Al3 As1 Ga1 P3 (space group R3m, rhombohedral), uniaxial [0001] strain of +2.4% / GFN1-xTB (tight binding) / E_strained − E_unstrained: 4.374 meV atom⁻¹ / uniaxial tensile stress (negative in compression): 2.704 GPa
CuZnH3 (space group Pm-3m), at 3 GPa / PET-OMat-S (machine-learned potential) / volume: 8 A^3/atom
NaCl-type KH / HSE06 / calculated minimum direct band gap: 4.459 eV
As2 Se3 (space group C2/m, monoclinic), uniaxial [001] strain of -1% / PBE+D3(BJ) / a-axis length: 13.26 angstrom / b lattice parameter: 3.759 angstrom / c: 9.183 angstrom / crystallographic density Dx: 5.642 g/cm3 / mean NN distance: 2.540 angstrom / minimum first-shell coordination distance d_min of As: 2.467 angstrom; vs measured: As2 Se3 (C2/m): a = 13.37, b = 3.73, c = 9.31 Å (powder, diffraction, on the paper's own axes); unstrained As2 Se3 (amorphous, glass): density 4.64 g/cm³
CuInSn (space group Amm2) / PET-OMat-S (machine-learned potential) / volume: 22 A^3/atom
Ge1 O6 Zr2 (space group Immm, orthorhombic), at a pressure of 4 GPa / PBEsol / calculated band gap: 0.8 eV
Ba1 Ga4 Mn1 O8 (space group Imm2, orthorhombic) / r2SCAN / largest atomic spin magnetic moment: 4.590 μB
Na2AgSbBr6 (space group Fm-3m) / rVV10 / calculated minimum direct band gap: 1.897 eV